Computed values

tetragonal WSbBi (I4/mmm)
functional: rev-vdW-DF2
volume: 25.5 Å^3/atom

tetragonal Ga₆InP₇ (I4̄m2), (110) plane strained biaxially by +2%
functional: r2SCAN meta-GGA
volume: 21.4 Å^3/atom

bromoform (CHBr3) (P63), at 3 GPa
functional: HSE06+D3
volume: 20.5 Å^3/atom

orthorhombic ordered Ga₀.₅Al₀.₅Bi (Ama2)
functional: DFT (PBEsol)
volume: 31.8 Å^3/atom

C4H12Br4FeP (F-43m), +1% biaxial strain in the (001) plane
functional: SevenNet-l3i5+D3(BJ) (machine-learned potential)
volume: 14.7 Å^3/atom

trigonal Al₃PtIrMo₃ (P3), 50% unlike-species pairs, P3 ordering
functional: DFT (PBEsol)
volume: 14.8 Å^3/atom

anti-CdI2-type Ta₂C
functional: DFT (PBEsol)
volume: 13.6 Å^3/atom
observed: volume = 13.77 Å³/atom (293 K, diffraction)

monoclinic Sn₃Ge₅Si₆ (Cm)
functional: DFT (PBEsol)
volume: 23.5 Å^3/atom